Calculated properties

Calculations on Ni₂Rh₅ (I4/mmm) (at 6 GPa) with PBEsol yield a magnetic moment of 0.00 Bohr magnetons per atom.
With r2SCAN, we obtain for FeCo3Pd3 (Imm2) (at 8 GPa) (remark: doubtful: the cell's symmetry or starting geometry may have kept it from a lower structure) a magnetic moment of 1.38 Bohr magnetons per atom.
Calculations on CoF₆Ga (R3̄) (in the unit cell of CrCoF₆) with PBEsol yield a magnetic moment of 0.50 Bohr magnetons per atom.
With LDA, we obtain for Cu2MnSiS3Se (Cm) (at 2.5 GPa) a magnetic moment of 0.62 Bohr magnetons per atom.
Calculations on CrPt₅ (P4/mmm) ((001) biaxial strain, ε∥ = +1%, ε⊥ = 0) with PBEsol (remark: doubtful) yield a magnetic moment of 0.11 Bohr magnetons per atom.
With PBEsol, we obtain for Mn₂Rh₃Sb (P3̄m1) ((0001) biaxial strain, ε = -3%) a magnetic moment of 1.52 Bohr magnetons per atom.
With SCAN, we obtain for Co₃GeMn₂ (P3̄m1) a magnetic moment of 1.50 Bohr magnetons per atom.
Calculations on Al₆CoCr₄Fe (Amm2) with r2SCAN (remark: not the ground state; doubtful) yield a magnetic moment of 1.00 Bohr magnetons per atom.
With PBEsol, we obtain for Cd₂CuIr₄Mn (P4/mmm) (remark: doubtful: it relaxed to a cell whose proportions differ from the given one's by over 8%) a magnetic moment of 0.00 Bohr magnetons per atom.
With PBEsol, we obtain for Fe₄GaIr₂Ru₂Ti₄Zn₃ (Fmm2) (at 2 GPa) a magnetic moment of 0.25 Bohr magnetons per atom.
Calculations on Ni2In-type FeGeMn (P6₃/mmc) with PBEsol yield a magnetic moment of 0.90 Bohr magnetons per atom.
With PBEsol, we obtain for CoCuIn₂Ni₂ (P3m1) a magnetic moment of 0.12 Bohr magnetons per atom.
With r2SCAN, we obtain for Co3PdNi4 (C2/m) (at 10 GPa) a magnetic moment of 1.08 Bohr magnetons per atom.
With PBEsol, we obtain for iron(II,III) sulfide (C2/m) a magnetic moment of 0.11 Bohr magnetons per atom. As measured, Fe3S4 (Fd-3m) has a saturation moment per atom of 0.4843 μB (powder, 10 K, magnetometry).
With HSE06, we obtain for Mn2N (Pnnm) (+1% biaxial strain in the (001) plane) a magnetic moment of 2.13 Bohr magnetons per atom.
Calculations on AlVNb2O8 (Cm) (spins alternating (001) planes) with HSE06 yield a magnetic moment of 0.00 Bohr magnetons per atom.
With HSE06, we obtain for C₆FeMnN₆Rb₂ (Fm3̄m) (+1% [111] uniaxial strain) a magnetic moment of 0.06 Bohr magnetons per atom.
Calculations on RuTi₃ (Fm3̄m) with r²SCAN+SOC yield a magnetic moment of 0.72 Bohr magnetons per atom.
With PBEsol, we obtain for Cu₃Ti₄W (P4/mmm) ((100) biaxial strain, ε = -4.5%) a magnetic moment of 0.14 Bohr magnetons per atom.
With PBEsol, we obtain for CrO₆RbTe (P312) (at 5 GPa) a magnetic moment of 0.11 Bohr magnetons per atom.
Calculations on Ag₂CoCu₆Ni₆ (Fmm2) (at 2 GPa) with PBEsol yield a magnetic moment of 0.29 Bohr magnetons per atom.
Calculations on IrO₁₀Si₄ (P4/ncc) (in the unit cell of CoSi₄O₁₀) with HSE06+D3 yield a magnetic moment of 0.20 Bohr magnetons per atom.
Calculations on Co₂La₂Mg (Cmmm) (uniaxial ε_[001] = +2.4%, ε⊥ = 0) with BEEF-vdW yield a magnetic moment of 0.30 Bohr magnetons per atom.
Calculations on Cu₂Fe (P2₁/m) (+4.5% [100]/[010] shear strain) with MGGAC (remark: not the ground state) yield a magnetic moment of 0.00 Bohr magnetons per atom.
With BEEF-vdW, we obtain for Mn₇N₂Ni (P4/mmm) (in the unit cell of Mn₇PdN₂) (remark: doubtful) a magnetic moment of 0.71 Bohr magnetons per atom.
Calculations on ReFeRhGe (F-43m) with WC yield a magnetic moment of 0.67 Bohr magnetons per atom.
With r2SCAN, we obtain for SrBiFeSnO6 (R3) (on the lattice of SrBiFeTiO6) a magnetic moment of 0.50 Bohr magnetons per atom.
With sX-LDA, we obtain for FeNTi (P4/nmm) (parallel spin alignment) a magnetic moment of 1.02 Bohr magnetons per atom.
Calculations on AgCrP2S6 (P2/c) (-2.4% uniaxial strain along [001]) with HSE06 (remark: not the ground state) yield a magnetic moment of 0.30 Bohr magnetons per atom.
With WC, we obtain for MnWP2 (P63/mmc) a magnetic moment of 0.40 Bohr magnetons per atom.
Calculations on CoGa₂Ni (P4/mmm) (P4/mmm ordered phase, 11% dissimilar pairs) with rev-vdW-DF2 yield a magnetic moment of 0.04 Bohr magnetons per atom.
Calculations on V2CrGaO6 (R3) with PBEsol yield a magnetic moment of 0.10 Bohr magnetons per atom.